DFT results

HSE06 predicts that Sr5CaO6 [C2/m, monoclinic] has a mean atomic volume of 16.6 Å³ per atom.
r²SCAN predicts that AcGaO3 [Pm-3m, cubic] has a mean atomic volume of 12.3 Å³ per atom.
r2SCAN+U gives CaCoTi(PO4)3 [R3c, rhombohedral] a mean atomic volume of 12.7 Å³ per atom.
r²SCAN gives LiSnTe2 [C2/c, monoclinic] a mean atomic volume of 27.9 Å³ per atom.
r2SCAN+rVV10 predicts that BaSn2O3 [Cmcm, orthorhombic] has a mean atomic volume of 21.4 Å³ per atom.
r²SCAN predicts that SrLu2S4 [Pnma] has a mean atomic volume of 23.4 Å³ per atom.
r²SCAN predicts that LaNi2Si [R-3m] has a mean atomic volume of 17.4 Å³ per atom. When it is measured, the volume is 17.63 Å³/atom (293 K, diffraction).
r²SCAN gives RaCu2O2 [I4_1/amd, tetragonal] a mean atomic volume of 17.5 Å³ per atom.
r²SCAN predicts that Bi2MgTe4 [R-3m, rhombohedral] has a mean atomic volume of 33.8 Å³ per atom.
HSE06 predicts that Cu2SiO3 [Cmc21] has a mean atomic volume of 12.7 Å³ per atom.
r²SCAN gives Ti4AgIn [Cmmm] a mean atomic volume of 17.8 Å³ per atom.
r²SCAN gives Nb3Si2 [P4/mbm] a mean atomic volume of 15.9 Å³ per atom.
r²SCAN predicts that Ca7Tl3N2 [Cmmm, orthorhombic] has a mean atomic volume of 24.5 Å³ per atom. In the lab, Ca7Tl3N2 (Cmmm) shows a volume of 24.67 Å³/atom (diffraction).
HSE06 predicts that wurtz-kesterite Ag2ZnSiS4 has a mean atomic volume of 21.2 Å³ per atom.
r²SCAN predicts that Pd6CuTe [Fm-3m, cubic] has a mean atomic volume of 15.4 Å³ per atom.
HSE06 gives Li2PdO3 [C2/m, monoclinic] a mean atomic volume of 8.9 Å³ per atom.
HSEsol predicts that CsNbOBr4 [C2, monoclinic] has a mean atomic volume of 30.6 Å³ per atom.
r²SCAN gives V3Mn3Si2 [R32, rhombohedral] a mean atomic volume of 12.0 Å³ per atom.
r²SCAN predicts that Hf2ZrCo2Si3 [Cmcm, orthorhombic] has a mean atomic volume of 15.2 Å³ per atom.
r²SCAN gives MoCr2B4 [Immm, orthorhombic] a mean atomic volume of 8.7 Å³ per atom.
r2SCAN+rVV10 predicts that ordered Hg0.25Cd0.75Se [P-43m, cubic] has a mean atomic volume of 28.6 Å³ per atom.
r2SCAN+rVV10 gives InAsSe [Pnma, orthorhombic] a mean atomic volume of 26.5 Å³ per atom.
HSE06+D3 gives Ag2CdSiTe3S [P1] a mean atomic volume of 27.6 Å³ per atom.
r²SCAN gives La4CoSn [C2/m, monoclinic] a mean atomic volume of 30.0 Å³ per atom.